DFT results

Crystal, Symmetry, Case, experimental value, Method, Remark, Highest phonon wavenumber at q = 0 (without LO–TO splitting) [cm^-1]
GaInPSb, Pmm2, +3% biaxial strain in the (100) plane, -, GGA-PBEsol, without LO-TO splitting, 287
Ti3MoSi2, Fmm2, -1% uniaxial strain along [010], -, MACE-MPA-0 (machine-learned potential), without LO-TO splitting, 351
Mn₆N, P3̄1m, +1.6% biaxial strain in the (0001) plane, -, HSE, without LO-TO splitting, 642
alpha-quartz GeO₂, P3₁21, -1.5% biaxial strain in the (0001) plane, unstrained GeO2 (P3121): highest zone-centre phonon 960 cm⁻¹ (Raman), r2SCAN+D3(BJ), without LO-TO splitting, 940
AuAgCl₄, C2/c, "+2% biaxial strain in the (001) plane, other dimensions held", -, r2SCAN+D3(BJ), without LO-TO splitting, 346
WNb₄CN₄, P6̄m2, -, -, PET-OMat-S (machine-learned potential), without LO-TO splitting, 683
CaCu2SiS4, I-42m, +1.6% uniaxial strain along [100], -, r2SCAN+D3(BJ), without LO-TO splitting, 531
TaSn₂Se₄Te₂, C2/m, -, -, rVV10, without LO-TO splitting, 192
Co4CuAgAl2, Cmmm, +3% biaxial strain in the (001) plane, -, GGA-PBEsol, without LO-TO splitting, 352
SnO, Pmn21, +2% biaxial strain in the (001) plane, -, rVV10, without LO-TO splitting, 461
gupeiite (Fe₃Si), -, "-3.6% uniaxial strain along [110], other dimensions held", -, r²SCAN, without LO-TO splitting, 390
SnGe₂Se₆, C2/m, -, -, r2SCAN+rVV10, doubtful: it relaxed to a cell whose proportions differ from the given one's by over 8%; without LO-TO splitting, 282
Si₃Se₄, C2/m, -, -, PET-OMAD-S (machine-learned potential), without LO-TO splitting, 387
TaMgN₂, I4₁/amd, -, -, HSE, without LO-TO splitting, 602
MgO₂, Pa3̄, -1% biaxial strain in the (001) plane, -, GGA-PBEsol, without LO-TO splitting, 913
AuSi, Immm, -, -, MACE-MPA-0 (machine-learned potential), without LO-TO splitting, 390
LaZn₂S₃, P3̄m1, -, -, GGA-PBEsol, without LO-TO splitting, 295
In₈N₅P₃, P3m1, -, -, r²SCAN, without LO-TO splitting, 543
Ga₃InP₂Sb₂, P4̄m2, -2% biaxial strain in the (001) plane, -, GGA-PBEsol, without LO-TO splitting, 331
WSi, P4/nmm, -, -, vdW-DF3-opt2, without LO-TO splitting, 376
Ca3BBiO3, P63/mmc, -, -, MACE-MPA-0+D3(BJ) (machine-learned potential), without LO-TO splitting, 1224
AlGa₃As₂Sb₂, Pmm2, +1.6% biaxial strain in the (100) plane, -, r²SCAN, without LO-TO splitting, 348
Li2SiSSe2, Cmc21, on the lattice of Li2GeSSe2, -, HSE, without LO-TO splitting, 480
GaHg₂NaS₄, I4̄2m, -, -, PET-OMat-S (machine-learned potential), without LO-TO splitting, 324
SrSiTeO₆, P6̄c2, -, -, GGA-PBEsol, without LO-TO splitting, 796
SnBaF₄, Amm2, -, "SnBaF4 (P4/nmm): highest zone-centre phonon 467 cm⁻¹ (powder, Raman at ambient pressure)", r²SCAN, without LO-TO splitting, 351
BiCa, P6₃/mmc, -0.8% biaxial strain in the (0001) plane, -, PET-OMat-S (machine-learned potential), without LO-TO splitting, 176
BaAg2TiF8, P2/m, at 8 GPa, -, GGA-PBEsol, without LO-TO splitting, 601
AgCaO₂, P4/mmm, on the lattice of SrAgO2, -, GGA-PBEsol, without LO-TO splitting, 572
VCu₂TeS₃, Cm, -0.75% biaxial strain in the (001) plane, -, rVV10, without LO-TO splitting, 448
AgCs₂As, Cmcm, +1.5% biaxial strain in the (001) plane, -, r2SCAN+D4, without LO-TO splitting, 213
zinc-blende InP, F-43m, "+2% biaxial strain in the (110) plane, other dimensions held", "unstrained InP (zinc blende, F-43m): highest zone-centre phonon 302 cm⁻¹ (confocal micro-Raman)", DFT-LDA, without LO-TO splitting, 293